Calculated properties

Bi₂CdHfO₆ (R3, No. 146) by HSE06 with spin-orbit coupling -> difference between the minimum direct gap and the fundamental gap (HSE06+SOC) 0.14 eV, ΔE_valley (VBM, HSE06) 25 meV
Bi2ClF5 (Cm) by vdW-DF-cx -> formation energy per atom -2.19 eV per atom
CaLaRh₂P₂ (Imm2, No. 44) by r2SCAN -> mass density 6.21 g/cm³, E_hull (compound itself excluded from the hull) 29 meV per atom, density of states at the Fermi level 0.57 per eV per atom
ZrSnO₄ (Pmn2₁, No. 31) by r²SCAN+rVV10 -> mass density 6.11 g/cm³, E_hull (compound itself excluded from the hull) 42 meV per atom, cohesive energy per atom 6.31 eV per atom
ZrTe (P-6m2) by r²SCAN+D4 -> mass density 7.55 g/cm³, E_hull (compound itself excluded from the hull) -46 meV per atom, density of states at the Fermi level 0.12 per eV per atom
K5CuAs2 (P63/mmc) by HSE06 -> calculated lowest direct bandgap 1.06 eV
BaIrN (P4₂/mmc, No. 131) by r²SCAN+D3 -> ħω_p,max − ħω_p,min 4.03 eV
PtSi3P2 (P1) by r²SCAN+rVV10 -> calculated EP at the smallest direct gap 0.40 eV
Tl₂O (P4₂/mnm, No. 136) by rev-vdW-DF2 -> cell volume per atom 33.4 Å³/atom; vs expt.: Tl2O (R-3m): volume = 22.51 Å³/atom (diffraction)
KP₇ (P2₁/m, No. 11) by HSE06 with spin-orbit coupling -> calculated band gap 1.72 eV
ThOTe (P4/nmm) by r²SCAN+rVV10 -> mass density 9.58 g/cm³, cohesive energy per atom 6.86 eV per atom; vs expt.: density = 9.72 g/cm³ (PbFCl type, X-ray density, X-ray diffraction)
AcRhIn₅ (P4/mmm, No. 123) by PBEsol -> ρph(300 K) along the most conductive axis 13.31 micro-ohm cm, resistivity anisotropy ρ_max/ρ_min 1.47, phonon contribution to the electrical resistivity at 77 K (Ziman formula) 3.10 micro-ohm cm, temperature coefficient of resistivity (TCR) due to electron-phonon scattering at 300 K 0.34 % per K, Drude relaxation time at 300 K 14.2 fs, PBEsol plasma energy 4.81 eV
NaCu₃Se₂ (C2/m, No. 12) by r²SCAN+rVV10 -> net magnetization 0.00 μB/atom
Li₁₅Cu₈Si₈ (R3̄m, No. 166) by r2SCAN -> cell volume per atom 12.2 Å³/atom
silver subfluoride (Ag₂F) by r²SCAN+rVV10 -> mass density 8.96 g/cm³, E_hull (compound itself excluded from the hull) -54 meV per atom, cohesive energy per atom 3.27 eV per atom, density of states at the Fermi level 0.11 per eV per atom; vs expt.: density = 8.64 g/cm³
PbCN₂ (C2/m, No. 12) by r2SCAN -> electron effective mass 0.58 m0
Heusler YPd₂Bi by r²SCAN+rVV10 -> net magnetization 0.00 μB/atom
Pt₂H (P6̄m2, No. 187) by r²SCAN+rVV10 -> net magnetization 0.00 μB/atom
AgAuS (Pbcm) by HSE06 -> calculated lowest direct bandgap 1.30 eV
Hg₂SnF₆ (P1̄, No. 2) by r²SCAN+rVV10 -> formation energy per atom -2.15 eV per atom
BaZn (Pm3̄m, No. 221) by r2SCAN -> net magnetization 0.00 μB/atom
Mg₂CdMoO₆ (R3, No. 146) by r2SCAN -> formation energy per atom -2.29 eV per atom
TiSn₆F₁₆ (C2/c, No. 15) by r²SCAN+rVV10 -> static relative permittivity 22.2
Te3Cl2 (P2/c) by r²SCAN+D4 -> net magnetization 0.00 μB/atom